First-principles data

Calculations on PdNi2Zn [P4/mmm] with v2-sregTM yield a theoretical bandgap energy of 0.00 eV.

With r2SCAN+SOC, we obtain for In2GaBAs4 [I-42m] a formation energy per atom of -0.19 eV per atom.

With r²SCAN, we obtain for pyrochlore-type In2Si2O7 (at 5 GPa) an average volume per atom of 9.4 Å³ per atom. Experiment gives In2Si2O7 (C2/m) at ambient pressure a volume of 11.89 Å³/atom (300 K, diffraction).

With PBEsol, we obtain for Ga2Si2O7 [C2/m] (-3.6% uniaxial strain along [001], other dimensions held) a theoretical min. direct gap of 3.897 eV.

Calculations on Cs2InCl5 [P4/mmm] with PBEsol yield an average volume per atom of 34.8 Å³ per atom.

With BEEF-vdW, we obtain for ScHf2TiC4 [P2/m] an electronic density of states near the Fermi level (within about 0.2 eV) of 0.289 states/eV per atom.

With PBEsol, we obtain for Mg3SiO [Imma] a theoretical bandgap energy of 0.00 eV.

Calculations on Rb2InH5 [P4/mmm] (on the lattice of K2InH5) with PET-OMAD-S (machine-learned potential) yield a Hill-averaged shear modulus G_H of 14.45 GPa, a polycrystalline Young's modulus (Hill) of 35.84 GPa, a c11 of 40.59 GPa, a c12 of 4.51 GPa, a c13 of 15.20 GPa and a c33 of 67.65 GPa.

Calculations on Pd5AgP [P4/mmm] with LDA yield a formation energy per atom of -0.32 eV per atom.

With PBEsol, we obtain for PuSi [Pnma] a bulk modulus B_0 of 82 GPa.

With r²SCAN, we obtain for NiZn2O4 [Imma] (-0.75% biaxial strain in the (010) plane) an average volume per atom of 10.1 Å³ per atom.

With PBEsol, we obtain for IrAg7 [Fm-3m] a Poisson's ratio from the Hill-averaged bulk and shear moduli of 0.375, a polycrystalline P-wave velocity of 4.001 km/s, a v_t (polycrystal) of 1.791 km/s and a Debye temperature (elastic) of 237.8 K.

Calculations on Sn5Se6 [R-3m] with r2SCAN+rVV10 yield a lattice parameter along the a axis of 4.108 angstrom, a cell length c of 60.13 angstrom, a ρ_calc of 6.051 g/cm³ and a ⟨d_NN⟩ of 2.835 angstrom.

Calculations on ordered LaCd0.5Zn0.5BiO [P-4m2] with PBEsol yield a lowest zone-center optical phonon frequency (negative if imaginary) of 35.02 cm-1.

With RS-DDH, we obtain for CaBi2ZrO6 [R3] (at 8 GPa) a theoretical bandgap energy of 4.43 eV.

Calculations on wolframite-type GaTaO4 with HSE06 yield an average volume per atom of 10.6 Å³ per atom.

With PBEsol, we obtain for Cu2SiSe4 [I-42m] a formation energy per atom of -0.21 eV per atom.

Calculations on Heusler TiFe2Ga with LDA (VWN) yield a Fermi-surface average of v_F of 1.800 10⁵ m/s, a spin polarization near E_F of -79.94 % and a largest single-site spin moment (m_max) of 0.609 μB.

Calculations on MgGeF6 [P-31c] (on the lattice of MgTiF6) with r²SCAN yield an optical transition energy (median) of 15.86 eV.

Calculations on LiAg2BiSe4 [I-4] with LDA (remark: doubtful: it includes the strain energy of another functional's geometry) yield a formation energy per atom of -0.20 eV per atom.

Calculations on NbAs [Pnma] with PET-OMAD-S (machine-learned potential) yield an average volume per atom of 17.5 Å³ per atom. When NbAs (I41md) is measured, the volume is 17.39 Å³/atom (diffraction).

With r²SCAN, we obtain for Ti5Co6Ni [Immm] a theoretical bandgap energy of 0.00 eV.

With PBEsol, we obtain for Y6Cu6InGe2 [C2/m] (at 5 GPa) an electronic density of states near the Fermi level (within about 0.4 eV) of 0.633 states/eV per atom.

Calculations on TiNb2AlC2 [P63/mmc] (on the lattice of TiMo2AlC2) with r²SCAN yield a bulk modulus B_0 of 278 GPa.

Calculations on PtCu5Co4 [P3m1] with GAM yield a magnetization M of 0.68 μB per atom.

Calculations on ordered Pb3Ge1.5Si2.5 [R3m] with PBEsol yield a formation energy per atom of 0.36 eV per atom.

Calculations on PbSnMgTe3 [Imm2] (+3% biaxial strain in the (100) plane) with MACE-MPA-0 (machine-learned potential) yield an average volume per atom of 33.0 Å³ per atom.

Calculations on β-MoNi4 (+1% biaxial strain in the (110) plane) with LDA yield an electronic density of states near the Fermi level (within about 0.2 eV) of 1.052 states/eV per atom.

With r²SCAN, we obtain for CuVF6 [R-3] (remark: doubtful) an electron band mass of 1.43 m_0.

With LAK, we obtain for Y3Al3In2N8 [P2/m] a hole effective mass m_h* harmonically averaged over directions of 0.709 m_0.

Calculations on ordered Cd0.6Hg0.4S0.6Te0.4 [I-4m2] with SOGGA11 yield an average volume per atom of 32.2 Å³ per atom.

With HSE06+D3, we obtain for C14H4S12 [P-1] a maximum first-shell H–neighbour separation r_max of 1.084 angstrom.